Computed values

| Compound | Symmetry | Case | measured | Theory | Remark | Formation energy [eV per atom] |
|---|---|---|---|---|---|---|
| BaSr2Ti3O9 | P-3m1 | - | - | SevenNet-l3i5 (machine-learned potential) | - | -3.1 |
| Zn3SeTe2 | P3m1 | - | - | r²SCAN | - | -0.6 |
| GeSc2Se2Te2 | R-3m | - | - | rVV10 | - | -0.3 |
| TiCoSi4 | Amm2 | - | - | rSCAN | doubtful: it includes the strain energy of another functional's geometry | -0.2 |
| GdYAs2 | R-3m | - | - | GGA-PBE | - | -1.6 |
| ScCu2 | I4/mmm | - | - | PET-MAD-S 1.6 (machine-learned potential) | - | -0.3 |
| tin nitride | I-43d | - | - | GGA-PBE | - | 0.4 |
| SrAgSH | P4/nmm | - | - | GGA-PBEsol | - | -0.8 |
| CdHgZnS3 | Imm2 | - | - | PET-OMat-S (machine-learned potential) | - | -0.5 |
| hexagonal calcium hydride | - | - | CaH2 (orthorhombic, C29 type, Pnma): formation enthalpy = -45.1 kcal/mol | PW91 | doubtful: it includes the strain energy of another functional's geometry | -0.5 |
| LiBaBi | P-6m2 | - | - | GGA-PBE | - | -0.8 |
| TaZr2C2N | P3m1 | - | - | GGA-PBEsol | - | -1.1 |
| NiBiSbTe4 | - | 2D sheet | - | GGA-PBEsol | doubtful | -0.1 |
| Ga5AlSb6 | P3m1 | - | - | GGA-PBEsol | - | -0.1 |
| ordered NaFeP0.25As0.75 | Pmm2 | - | - | GGA-PBEsol | - | -0.4 |
| rock salt germanium selenide | Fm-3m | - | GeSe (Pnma): formation enthalpy = -50.3 kJ/mol (298.15 K, fluorine combustion calorimetry) | TPSS | - | -0.3 |
| CaZnO2 | P-6m2 | - | - | GGA-PBEsol | doubtful: it includes the strain energy of another functional's geometry | -2.1 |
| ordered Pd2Ge0.5Si0.5 | P-6 | - | - | PET-OMAD-S (machine-learned potential) | - | -0.7 |
| Mo3Ru3Ge2Si | P-6 | - | - | LAK | doubtful: it includes the strain energy of another functional's geometry | -0.1 |
| rock salt hafnium carbide | Fm-3m | - | formation enthalpy = -225.9 kJ/mol (cubic, 298 K) | LDA | - | -1.0 |
| LaAl7N8 | P4/mmm | - | - | MS2 | doubtful: it includes the strain energy of another functional's geometry | -1.0 |
| TiAs | Fm-3m | - | TiAs (P63/mmc): formation enthalpy = -149.7 kJ/mol | LDA | - | -1.0 |
| yttrium tantalate | P4/nbm | - | YTaO4 (M' monoclinic, P2/c): formation enthalpy = -2067 kJ/mol (powder, 298 K, oxide melt solution calorimetry with literature oxide enthalpies) | GGA-PBEsol | - | -3.3 |
| Sc2CO | R3m | - | - | GGA-PBE | - | -1.6 |
| HgZnTe2 | P3m1 | - | - | GGA-PBE | - | -0.3 |
| ThGa | Pm-3m | - | - | r²SCAN | - | -0.4 |
| Ba2LiAlO4 | P4/mmm | - | - | LDA | doubtful: it includes the strain energy of another functional's geometry | -3.0 |
| TiCo4Ni3Si4 | Pm | - | - | PET-OMat-S (machine-learned potential) | - | -0.5 |
| NaInCl4 | R-3m | - | - | revPBE | doubtful: it includes the strain energy of another functional's geometry | -1.1 |
| HfWC | P3m1 | - | - | r²SCAN | doubtful: it includes the strain energy of another functional's geometry | -0.5 |
| ordered Ta0.5Nb0.5C | C2/c | - | - | PET-OMAD-S (machine-learned potential) | - | -0.7 |
| ordered W0.375Mo0.625N | C2/m | - | - | GGA-PBEsol | - | -0.5 |